monoclinic ZrTi₂GeO₈ (Cm), [100], [010] shear strain component = +1.5% by rigid-ion Morse (force field) => elastic strain energy 0.434 meV atom⁻¹, shearing stress 0.777 GPa
monoclinic Zn₂InAl₃O₈ (Cm) by SCAN => computed Eg (direct) 2.694 eV
rhombohedral ordered Hf₀.₆Ti₀.₄N (R3̄m) by MACE-MPA-0 (machine-learned potential) => formation energy -1.79 eV atom⁻¹
SrFe2PbO6 (P4/mmm) by LDA => total magnetic moment per atom 0.65 μ_B/atom
Co2NiPtGe2Si2 (P4mm) by PBEsol => total magnetic moment per atom 0.01 μ_B/atom
tetragonal FeCoNi₆ (P4/mmm) by SevenNet-l3i5 (machine-learned potential) (remark: without LO-TO splitting) => top zone-centre optical mode 289 1/cm
L10 PtFe (P4/mmm) by r²SCAN => density of states N(E) averaged over approximately EF ± 0.4 eV 0.696 states/eV per atom, largest single-site spin moment (m_max) 3.252 Bohr magnetons [experimental value: ordered moment = 2.8 μB (for Fe, by neutron diffraction, on a bulk sample)]
cubic Li₃In (Fm3̄m) by PBE => cell volume per atom 18.5 Å³/atom
trigonal ordered Mg₀.₂₅Cd₀.₇₅O (P3m1) by r²SCAN => density ρ 5.758 g/cm³, ⟨dNN⟩ 2.111 angstrom, lattice parameter a 3.513 angstrom, unit cell dimension c 11.48 angstrom, mean bond length between the Cd site and its 4 nearest neighbours 2.189 angstrom
orthorhombic CsK₂Ni₂O₄ (Cmcm) by r²SCAN => total magnetic moment per atom 0.11 μ_B/atom
tetragonal Cs₂LiGaCl₆ (P4/mmm), constrained to the Cs₂LiGaBr₆ lattice by PBEsol => direction-averaged hole mass mh (harmonic mean) 1.900 m_e
Pt5PdGe2Si (Amm2), +3% uniaxial strain along [010], other dimensions held by r²SCAN => ⟨dNN⟩ 2.502 angstrom, shortest Pt–X distance (X in the first shell) 2.468 angstrom, first-shell Pt bond distance (max.) 3.004 angstrom
rhombohedral Li₂NbBiO₆ (R3̄), -3% equibiaxial strain in (112̄0), other strain components zero by HSE06@PBE => computed Eg (direct) 3.666 eV
hexagonal Hf₃Si₃N₈ (P6̄) by PBE (remark: doubtful) => formation energy -1.16 eV atom⁻¹
sinoite (Si₂N₂O), uniaxial strain ε = -1% along [100] by PET-OMat-S (machine-learned potential) => elastic strain energy 1.086 meV atom⁻¹, uniaxial stress (tension positive) -2.853 GPa
orthorhombic Hf₃Pt₂Si₃ (Cmcm) by PBE => cell volume per atom 16.6 Å³/atom